DFT results

1. alpha-ferric oxide: LAK site-resolved spin magnetic moment of Fe 3.83 Bohr magnetons; vs measured: ordered moment = 5 μB (α, corundum, for Fe, approximate, neutron diffraction)
2. geikielite (magnesium titanate), at the r2SCAN+rVV10 geometry: DFT-r2SCAN ε∞ 4.39
3. KAg2SbS4 (space group No. 121): optB88-vdW lattice parameter a 6.918 Å, cell parameter along the c axis 8.478 Å; vs measured: a = 6.886, c = 8.438 Å (crystal structure determination)
4. rhombohedral lanthanum aluminate: DFT-r2SCAN bulk modulus B 202 GPa; vs measured: bulk modulus = 190 GPa
5. CdI2-type magnesium iodide: RPBE (remark: it relaxed far from the starting structure) lattice parameter a 4.283 Å, cell parameter along the c axis 8.664 Å; vs measured: a = 4.14, c = 6.9 Å (CdI2 type)
6. fluorite-type mercuric fluoride: r2SCANh lattice parameter a 5.530 Å; vs measured: a = 5.55 Å (fluorite type (C1))
7. Co2Al5 (space group No. 194): rVV10 heat of formation -0.4 eV per atom; vs measured: formation enthalpy = -290 kJ/mol (experimental value quoted from de Boer et al.)
8. BiTeCl (space group P63mc): revPBE+D3 lattice parameter a 4.228 Å, cell parameter along the c axis 12.292 Å; vs measured: a = 4.245, c = 12.399 Å (hexagonal layered low-pressure phase, single crystal, single-crystal XRD)
9. InNbO4 (space group P2/c): optB86b-vdW average volume per atom 12 A^3/atom; vs measured: volume = 11.96 Å³/atom (diffraction)
10. α-lithium orthoborate: PBE0 total (electronic + ionic) dielectric constant 7; vs measured: static permittivity = 5 (ceramic, microwave frequency, sintered at 600 C)
11. α′-NaV2O5: DFT-PBEsol lattice parameter a 3.576 Å, unit cell dimension b 11.233 Å, cell parameter along the c axis 4.857 Å; vs measured: a = 3.61, b = 11.311, c = 4.8 Å (295 K, diffraction, on the paper's own axes)
12. hcp holmium: OFR2 bulk modulus B 45 GPa; vs measured: bulk modulus = 40 GPa (293 K, adiabatic)
13. filled skutterudite EuOs4Sb12: DFT-PBEsol calculated Eg 0.0 eV
14. rhodium(III) sulfide (Rh2S3) (space group No. 60): PET-MAD (a learned potential that was trained on r2SCAN), at its own relaxed structure and not DFT's heat of formation -0.6 eV per atom; vs measured: formation enthalpy = -262.8 kJ/mol (298 K)
15. manganese metasilicate clinopyroxene: optB86b-vdW, Reuss's bound, as under hydrostatic pressure bulk modulus B 72 GPa; vs measured: bulk modulus = 102 GPa (clinopyroxene P21/c)
16. YAB (YAB): HSEsol bulk modulus B 212 GPa